{"compound": "LaScNi2Si2", "space_group": "P-3m1", "method": "r²SCAN", "a-axis lattice constant [Å]": 4.140, "c [Å]": 7.089, "mass density [g/cc]": 5.641, "mean nearest-neighbour distance [Å]": 2.579, "shortest nearest-neighbor distance [Å]": 2.398}
{"compound": "SiO2", "space_group": "C2/m", "system": "Br substituting for O (site 4 of 8), 1 in 24", "method": "HSE", "a-axis lattice constant [Å]": 10.20, "b-axis lattice constant [Å]": 15.15, "c [Å]": 8.886, "average bond length at the dopant site (2 nearest neighbors) [Å]": 2.571, "relative change in mean atomic volume [%]": -2.559}
{"compound": "ScTi2Co3", "space_group": "P4/mmm", "method": "r²SCAN", "a-axis lattice constant [Å]": 3.024, "c [Å]": 9.220}
{"compound": "ScZrGa4", "space_group": "Imm2", "method": "r²SCAN", "a-axis lattice constant [Å]": 4.016, "b-axis lattice constant [Å]": 6.616, "c [Å]": 7.914, "mass density [g/cc]": 6.555, "mean nearest-neighbour distance [Å]": 2.634, "shortest nearest-neighbor distance [Å]": 2.499}
{"compound": "clinoenstatite-type magnesium metagermanate", "measured": "a = 9.604, b = 8.937, c = 5.16 Å (298 K, X-ray powder diffraction, on the paper's own axes)", "method": "HSE", "a-axis lattice constant [Å]": 9.624, "b-axis lattice constant [Å]": 8.958, "c [Å]": 5.167, "cell angle beta (conventional cell) [deg]": 101.1}
{"compound": "KNbO3 (potassium niobium oxide)", "space_group": "P4mm", "system": "Co substituting for Nb, 25% Co doping", "method": "GGA-PBEsol", "a-axis lattice constant [Å]": 3.967, "c [Å]": 3.910, "average bond length at the dopant site (6 nearest neighbors) [Å]": 1.900, "relative change in mean atomic volume [%]": -3.848}
{"compound": "K2NaSbCl6", "space_group": "R3", "system": "Cs substituting for K (site 2 of 2), site fraction 1/8", "method": "r²SCAN", "a-axis lattice constant [Å]": 7.507, "c [Å]": 18.26, "average bond length at the dopant site (6 nearest neighbors) [Å]": 3.556, "relative change in mean atomic volume [%]": 0.762}
{"compound": "ZnIn2Se4 (zinc indium selenide)", "system": "Ga substituting for Zn in a sheet, site fraction 1/4", "method": "r²SCAN", "a-axis lattice constant [Å]": 4.048, "vertical distance between the top and bottom atoms [Å]": 10.14, "average bond length at the dopant site (3 nearest neighbors) [Å]": 2.408, "per-atom area change ΔA/A_0 [%]": -0.482}
{"compound": "Hg2ZnS2Se", "space_group": "Cm", "system": "P substituting for S (site 4 of 4), 1 in 12", "method": "r²SCAN", "a-axis lattice constant [Å]": 13.60, "b-axis lattice constant [Å]": 4.080, "c [Å]": 11.86, "average bond length at the dopant site (4 nearest neighbors) [Å]": 2.379, "relative change in mean atomic volume [%]": -0.112}
{"compound": "Nb2PdAl3", "space_group": "P6_3/mmc", "system": "Hf substituting for Nb, site fraction 1/12", "method": "r²SCAN", "a-axis lattice constant [Å]": 5.212, "c [Å]": 7.990, "average bond length at the dopant site (16 nearest neighbors) [Å]": 3.042, "relative change in mean atomic volume [%]": 0.628}
{"compound": "In3Ga2As2Sb3", "space_group": "I-4m2", "method": "r²SCAN", "a-axis lattice constant [Å]": 4.389, "c [Å]": 31.09, "mass density [g/cc]": 5.541, "mean nearest-neighbour distance [Å]": 2.657, "shortest nearest-neighbor distance [Å]": 2.553}
{"compound": "La2RhPdGe4", "space_group": "Pm", "method": "r²SCAN", "a-axis lattice constant [Å]": 4.395, "b-axis lattice constant [Å]": 4.395, "c [Å]": 8.927}
{"compound": "Ta2WMoSe8", "space_group": "P3m1", "system": "S substituting for Se (site 1 of 8), site fraction 1/24", "method": "r²SCAN+D3(BJ)", "a-axis lattice constant [Å]": 3.369, "c [Å]": 25.89, "average bond length at the dopant site (3 nearest neighbors) [Å]": 2.448, "relative change in mean atomic volume [%]": -0.424}
{"compound": "NbV2Al", "space_group": "Fm-3m", "system": "Ti substituting for Nb, 1 in 8", "method": "GGA-PBEsol", "a-axis lattice constant [Å]": 6.183, "average bond length at the dopant site (8 nearest neighbors) [Å]": 2.683, "relative change in mean atomic volume [%]": -0.146}
{"compound": "Ge3Si7C2", "space_group": "Cm", "method": "r²SCAN", "a-axis lattice constant [Å]": 12.10, "b-axis lattice constant [Å]": 3.615, "c [Å]": 10.33}
{"compound": "kesterite-type CZGS", "system": "In substituting for Zn, site fraction 1/4", "method": "r²SCAN", "a-axis lattice constant [Å]": 5.358, "c [Å]": 10.62, "average bond length at the dopant site (4 nearest neighbors) [Å]": 2.475, "relative change in mean atomic volume [%]": 2.934}